Calculated properties

When monoclinic PbGe₂S₃ (P2₁/m) (lattice fixed to that of PbGe₂Se₃) is calculated with BLYP, the computed smallest direct gap is 0.564 eV.

We ran r²SCAN+D3(BJ) on C22H8NiO6S12 (P21/c) (at 3 GPa) and found that its mean atomic volume is 12.3 Å^3/atom. In the lab, C22H8NiO6S12 (P21/c) at ambient pressure shows a volume of 14.38 Å³/atom (290 K, diffraction).

When trigonal ZrSn₃Se₈ (P3̄m1) is calculated with r²SCAN+D3(BJ), the ΔEf is -0.67 eV atom⁻¹.

We ran PBEsol on rhombohedral AgCoO₂ (R3̄m) (remark: without LO-TO splitting) and found that its maximum zone-center phonon frequency (no LO-TO splitting) is 542 1/cm.

When orthorhombic Mg₂Sc₂Pd₃Pt₉ (Fmm2) is calculated with r²SCAN+SOC (remark: doubtful: it includes the strain energy of another functional's geometry), the ΔE relative to the I4/mmm configuration is -0.960 meV/atom.

We ran RS-DDH on tetragonal CaCu₂GeS₄ (I4̄2m) and found that its computed VBM–CBM gap is 2.49 eV.

We ran r2SCAN on trigonal CaMgPd₂Si₂ (P3̄m1) and found that its ΔEf is -0.69 eV atom⁻¹.

When tetragonal BeMg₄Se₅ (I4̄) is calculated with PBEsol, the hole effective mass (harmonic mean over directions) is 0.464 mₑ.

When hexagonal InGaO₃ (P6₁) (uniaxial strain ε = -3% along [0001]) is calculated with HSE06, the mean lateral strain ε_lat is 1.252 %.

We ran PBEsol on tetragonal MoCo₂Ni (I4̄m2) and found that its magnetic moment is 0.30 μ_B/atom.

We ran SevenNet-l3i5 (machine-learned potential) on rhombohedral LaInAl₂O₆ (R32) and found that its mean atomic volume is 10.8 Å^3/atom.

When Sn3Pb3Se5Te (P3m1) is calculated with SevenNet-l3i5 (machine-learned potential), the ΔEf is -0.47 eV atom⁻¹.